DFT results

1. Cu4AuPO4 (space group P-1, No. 2): r²SCAN+rVV10 mean atomic volume 11.8 A^3/atom
2. K2Pd3Ge (space group R-3m): r²SCAN-L mean atomic volume 20.2 A^3/atom
3. BN (space group P63mc, No. 186): HSE06+D3 mean atomic volume 5.8 A^3/atom [observed: BN (F-43m): volume = 5.91 Å³/atom (diffraction)]
4. ScCo2Pt (space group Pmmn, No. 59): r²SCAN mean atomic volume 14.8 A^3/atom
5. CuTiTeO5 (space group P212121, No. 19): r²SCAN+rVV10 mean atomic volume 12.0 A^3/atom
6. Ag2NbO3 (space group Pma2, No. 28): r²SCAN+rVV10 mean atomic volume 14.5 A^3/atom
7. CaFe2As2 (space group I4/mmm, No. 139): r²SCAN mean atomic volume 18.6 A^3/atom
8. Li2Tc4O9 (space group C2/c, No. 15): r²SCAN mean atomic volume 10.2 A^3/atom
9. CoMnFeCrN4 (space group P3m1): r²SCAN mean atomic volume 9.3 A^3/atom
10. Sn3GeTe4 (space group R3m, No. 160): r²SCAN+rVV10 mean atomic volume 30.6 A^3/atom
11. SrBiFe3O7 (space group P21, No. 4): r²SCAN+U mean atomic volume 14.8 A^3/atom
12. Lu6CdSnO12 (space group Pcca, No. 54): HSE mean atomic volume 13.8 A^3/atom